Within r²SCAN+rVV10, SnSiO$_4$ (space group Cmmm) is found to have an atomic volume of 10 Å³ per atom.
Within GGA-PBE, LaAu$_3$InAl (space group P2/m) is found to have an atomic volume of 22 Å³ per atom.
Within rev-vdW-DF2, ScGe$_2$SbTe$_5$ (space group P3m1) (+1% [11-20] uniaxial strain) is found to have an atomic volume of 29 Å³ per atom.
RuB$_4$ (space group Pnnm) (at 4 GPa) was studied in GGA-PBE, where its atomic volume equals 8 Å³ per atom.
Within GGA-PBEsol, PdNi$_3$ (space group Fm-3m) is found to have an atomic volume of 12 Å³ per atom.
Within r²SCAN, Sc$_3$InGa$_2$N$_6$ (space group P3m1) (-3.6% (0001) biaxial strain) is found to have an atomic volume of 10 Å³ per atom.
GaAlNP (space group Pmm2) (-2% biaxial strain in the (001) plane) was studied in LDA, where its atomic volume equals 15 Å³ per atom.
Ca$_2$SrTi$_3$O$_9$ (space group Amm2) was studied in PET-MAD-S 1.6 (machine-learned potential), where its atomic volume equals 12 Å³ per atom.
Within optB88-vdW, Heusler MgNi$_2$In (+0.75% (001) biaxial strain) is found to have an atomic volume of 15 Å³ per atom.
Experiment gives unstrained Y (P63/mmc) a volume of 33.18 Å³/atom (diffraction). Within LDA, hcp Y (space group P6$_3$/mmc) (+0.75% [11-20] uniaxial strain) is found to have an atomic volume of 30 Å³ per atom.
YGaAl2N4 (space group C2/m) (+1% uniaxial strain along [100]) was studied in PET-MAD-S 1.6 (machine-learned potential), where its atomic volume equals 10 Å³ per atom.
As measured, La2CuO4 (Cmce) has a volume of 13.58 Å³/atom (diffraction). Within GGA-PBEsol, T′-La2CuO4 (space group I4/mmm) is found to have an atomic volume of 14 Å³ per atom.